Simulation summary

Crystal & Symmetry & Case & Functional & Remark & Result & measured \\
\hline
ZnPbSn$_{2}$P$_{3}$Sb & No. 1 & +1% biaxial strain parallel to (100), zero out-of-plane strain & PBEsol & - & energy difference ΔE with respect to the unstrained lattice 1.632 meV/atom; average in-plane normal stress (+ tensile, − compressive) 0.956 GPa & - \\
GeCl3 & R-3 & - & HISS & - & calculated electronic band gap 5.4 eV & - \\
TiPt2S2Se4 & P3m1 & -0.5% biaxial strain in the (0001) plane & rVV10 & - & electronic density of states near the Fermi level (within about 0.2 eV) 0.294 states/eV per atom; energy difference ΔE with respect to the unstrained lattice 0.485 meV/atom; average in-plane normal stress (+ tensile, − compressive) -0.742 GPa & - \\
ZrS$_{2}$ & No. 166 & - & r2SCANh & - & calculated smallest valence-to-conduction band gap at the same k-point 2.473 eV & - \\
Ca$_{4}$ZnCdAs$_{4}$ & No. 8 & - & PBEsol & - & incompressibility 49 GPa & - \\
CmPd2 & Fd-3m & - & PBEsol & not the ground state; doubtful & spin polarization P close to the Fermi level 1.66 % & - \\
Sr$_{6}$SnS$_{8}$ & No. 225 & - & PBEsol & doubtful & mean electronic dielectric constant ε$_{∞}$ 4.889; long-wavelength index of refraction (isotropic average) 2.211 & - \\
CdGeNa$_{2}$S$_{3}$Se & #8 & - & DD-RSH-CAM & - & calculated electronic band gap 3.6 eV & - \\
GaInNAs & Pmn21 & -3% biaxial strain in the (001) plane & PET-OMat-S (machine-learned potential) & - & energy difference ΔE with respect to the unstrained lattice 13.26 meV/atom; average in-plane normal stress (+ tensile, − compressive) -3.732 GPa & - \\
Ti$_{3}$InGa$_{2}$ & No. 123 & - & PET-OMAD-S (machine-learned potential) & - & G$_{Hill}$ 55.24 GPa; VRH Young's modulus 142.4 GPa; elastic tensor component C$_{11}$ 180.2 GPa; elastic tensor component C$_{12}$ 65.91 GPa; elastic tensor component C$_{13}$ 89.85 GPa; elastic tensor component C$_{33}$ 158.7 GPa & - \\
TiNiIn & No. 194 & lattice parameters set to TiPtIn values & LDA & - & electronic density of states near the Fermi level (within about 0.2 eV) 0.822 states/eV per atom; largest single-site spin moment (m$_{max}$) 0.000 Bohr magnetons & - \\
Ti2TaMo3 & Cmmm & -1% uniaxial strain along [100] & PET-OMAD-S (machine-learned potential) & - & energy difference ΔE with respect to the unstrained lattice 0.354 meV/atom; uniaxial stress σ (positive in tension) -0.728 GPa & - \\
Hf6TeSe3 & Amm2 & - & r2SCAN+rVV10 & doubtful: two programs disagree under rVV10 & length of lattice vector c 17.45 angstrom & - \\
NaMg$_{2}$AlTe$_{4}$ & No. 121 & - & r2SCAN & - & ΔH$_{f}$ -0.9 eV/atom & - \\
inverse Heusler Fe$_{2}$NiGa & - & - & HSE06 & - & volume per atom 12 Å^3/atom & Fe2NiGa (Fm-3m): volume = 12.07 Å³/atom (diffraction) \\
CsCuCdSe$_{2}$ & No. 67 & - & TPSS & - & m$_{e}$* 0.28 m_0 & - \\